First-principles data

- Ba3In2O5F2 in I4/mmm: AFQMC on the volume (with the RPA's size correction) bulk modulus by AFQMC 96.1 GPa, volume by AFQMC 16.55 Å³ per atom, correction by AFQMC to the volume -0.9 %
- MgAl2O4 spinel in Fd-3m: AFQMC on the volume (with the RPA's size correction) bulk modulus by AFQMC 212.1 GPa, volume by AFQMC 9.51 Å³ per atom, correction by AFQMC to the volume 0.7 % [lab value: bulk modulus = 197.9 GPa (spinel, 298 K, adiabatic, from single-crystal constants), volume = 9.42 Å³/atom (diffraction)]